{"compound": "ordered InGa0.5Al0.5O3", "space_group": "P-6m2", "method": "DFT (PBEsol)", "lattice constant a [Å]": 3.289, "lattice constant c [Å]": 11.96}
{"compound": "Hf4C3N", "space_group": "R-3m", "system": "Cl_{C} (site 2 of 2), 1 out of 12", "method": "DFT (r2SCAN)", "lattice constant a [Å]": 3.281, "lattice constant c [Å]": 32.14, "mean distance from the doped site to its 6 nearest neighbours [Å]": 2.491, "change in volume per atom [%]": 2.090}
{"compound": "Co2Al5", "space_group": "P63/mmc", "method": "DFT (PBEsol)", "lattice constant a [Å]": 7.624, "lattice constant c [Å]": 7.536, "experiment": "a = 7.656, c = 7.593 Å (D8_11)"}
{"compound": "SnSi4C5", "space_group": "R3m", "method": "DFT (PBEsol)", "lattice constant a [Å]": 3.175, "lattice constant c [Å]": 39.19}
{"compound": "Si2CGe", "space_group": "P3m1", "method": "DFT (r2SCAN)", "lattice constant a [Å]": 3.450, "lattice constant c [Å]": 5.900}
{"compound": "ordered Cd0.5Zn0.5S0.5Se0.5", "space_group": "P3m1", "system": "at a (0001) biaxial strain of +1%, indices referred to the ordered structure's axes", "method": "DFT (PBE)", "lattice constant a [Å]": 4.161, "lattice constant c [Å]": 6.707}
{"compound": "platinum nickel germanide PtNiGe2", "space_group": "Pmn21", "method": "DFT (PBEsol)", "lattice constant a [Å]": 3.601, "lattice constant b [Å]": 5.505, "lattice constant c [Å]": 5.959, "density [g/cm³]": 11.22, "mean distance to the nearest neighbour [Å]": 2.418, "shortest distance between two atoms [Å]": 2.408}
{"compound": "ordered Si0.5Ge0.5", "space_group": "P-6m2", "system": "In_{Si} (next to 4 Ge), 25% In substitution", "method": "DFT (PBEsol)", "lattice constant a [Å]": 3.940, "lattice constant c [Å]": 13.57, "mean distance from the doped site to its 4 nearest neighbours [Å]": 2.631, "change in volume per atom [%]": 6.497}
{"compound": "rubidium sulfide Rb2S", "system": "slab cut parallel to the (111) plane, approximately 9 Å thick", "method": "DFT (PBE)", "lattice constant a [Å]": 5.537, "mean distance to the nearest neighbour [Å]": 3.391, "height between the outermost atoms [Å]": 6.798}
{"compound": "BaAgBi intermetallic", "space_group": "P63/mmc", "method": "DFT (r2SCAN)", "lattice constant a [Å]": 4.983, "lattice constant c [Å]": 9.347, "density [g/cm³]": 7.503, "mean distance to the nearest neighbour [Å]": 3.154, "shortest distance between two atoms [Å]": 2.877, "experiment": "a = 4.953, c = 9.146 Å (diffraction)"}
{"compound": "MnFe2Ni9 intermetallic", "space_group": "P2/m", "system": "Pt_{Ni} (site 2 of 4), 1 out of 18", "method": "DFT (PBE)", "lattice constant a [Å]": 5.061, "lattice constant b [Å]": 3.578, "lattice constant c [Å]": 8.001, "mean distance from the doped site to its 12 nearest neighbours [Å]": 2.578, "change in volume per atom [%]": 2.168}
{"compound": "tantalum tungsten molybdenum nitride TaW2MoN4", "space_group": "P-3m1", "method": "DFT (r2SCAN)", "lattice constant a [Å]": 2.857, "lattice constant c [Å]": 11.60}